formula; symmetry; case; functional; remark; result; experimental value
trigonal Te; P3121; (0001) surface, 6.0 Å film; HSE06@PBE; -; computed band gap 0.67 eV; bulk Te (P3121): band gap = 0.33 eV
La2ScAlO6; R-3; (11-20) surface, 5.6 Å film; SevenNet-l3i5 (machine-learned potential); -; surface energy 0.92 J/m2; -
AlB2-type magnesium diboride; -; -; GGA-PBE; -; density of states within about 0.4 eV of the Fermi level 0.223 states/eV per atom; -
RbYS2; R-3m; neutral Rb vacancy (V_{Rb}), simulation box of 28 atoms; GGA-PBE; -; "mean outward shift of the defect site's first shell of neighbours 0.030 Å; largest shift of a host atom 0.124 Å"; -
HfZrGe2O8; C2; neutral O vacancy (V_{O}) (site 2 of 2), 24-atom supercell, referenced to the pure elements; SevenNet-l3i5 (machine-learned potential); -; formation energy 3.78 eV; -
In4Sb2AsP; P-42m; -; LDA; doubtful: it includes the strain energy of another functional's geometry; formation energy -0.09 eV/atom; -
(110)-oriented L10 AuCu surface; P4/mmm; 8.1 Å thick; LDA; -; density of states within about 0.2 eV of the Fermi level 0.319 states/eV per atom; -
(11-20)-oriented ordered Na0.5Li2.5P surface; P3m1; 6.5 Å thick; HSE; -; ionization energy 3.78 eV; -